Computed values

Formula, Symmetry, System, Method, Remark, Result, lab value
MgGa2Se4, P-42m, -, HSE06 hybrid DFT, -, Hill shear modulus 22.21 GPa; polycrystalline Young's modulus (Hill) 56.24 GPa; elastic stiffness c11 62.42 GPa; elastic stiffness c12 41.27 GPa; elastic stiffness c13 25.25 GPa; elastic stiffness c33 56.33 GPa, -
Li2HgSiSe4, I-42m, "(100) surface plane, film thickness 8.6 Å", HSE06 hybrid DFT, -, E_vac − E_CBM 4.1 eV, -
La3SO3, R-3, "neutral S vacancy, 28-atom cell", HSE06 hybrid DFT, -, calculated widest gap in the density of states around E_F 2.778 eV; calculated E_gap (HOMO-LUMO) 0.733 eV, -
orthorhombic MoB, -, -, HSE06 hybrid DFT, doubtful: it includes the strain energy of another functional's geometry, ΔH_f -0.5 eV per atom, "MoB (I41/amd): formation enthalpy = -103.9 kJ/mol (powder, 298 K)"
Pt5InGe, P4/mmm, "Cu at the Pt position (12-fold site), 1/20 substitution", r2SCAN meta-GGA, -, density of states N(E) averaged over approximately E_F ± 0.4 eV 0.342 states/eV per atom, -
ZnSe, Pmmn, "(100) surface plane, film thickness 4.0 Å", HSE06 hybrid DFT, -, average nearest-neighbor distance 2.399 Å; slab thickness between the outermost nuclei 2.415 Å; closest atom–atom distance 2.389 Å, -
W2Fe3Si, P6_3/mmc, "(10-10) surface plane, film thickness 8.1 Å", r2SCAN meta-GGA, doubtful, surface energy 3.2 J m-2, -
Au4Cu2Li2Zn, C2/m, -, PET-OMAD-S (machine-learned potential), -, ΔH_f -0.3 eV per atom, -
SrScPt2In, I-4m2, "Zr substituting for Sc, 1 in 5", r²SCAN+D3(BJ)-ATM, -, energy of substitution 0.6 eV, -
HfVSn2O8, Immm, -, r²SCAN+rVV10, doubtful, directionally averaged hole effective mass (harmonic mean) 4.094 m₀, -
LaRh2Zn5, Immm, -, GGA-PBEsol, -, density of states N(E) averaged over approximately E_F ± 0.4 eV 0.462 states/eV per atom, -
KSmF4, Pnma, "(001) surface plane, film thickness 7.7 Å", GGA-PBEsol, -, average nearest-neighbor distance 2.338 Å; slab thickness between the outermost nuclei 5.793 Å; closest atom–atom distance 2.226 Å, -
Mg6RhAg2, P-3m1, -, r2SCAN meta-GGA, -, a 4.667 Å; unit-cell parameter c 8.748 Å, -
HfTiMo2N4, C2/m, -, r²SCAN+SOC, -, density of states N(E) averaged over approximately E_F ± 0.4 eV 0.394 states/eV per atom, -
MnNi3, I4/mmm, -, DFT-LDA, not the ground state, density of states N(E) averaged over approximately E_F ± 0.2 eV 1.723 states/eV per atom; avg. Fermi velocity v_F 1.667 10⁵ m/s; near-E_F spin polarization 38.55 %; largest on-site spin moment 2.399 μB, "MnNi3 (Pm-3m): ordered moment = 3.5 μB (for Mn, roughly)"
AlTe, Fm-3m, -, r²SCAN-L, -, calculated band gap E_g 0.0 eV, -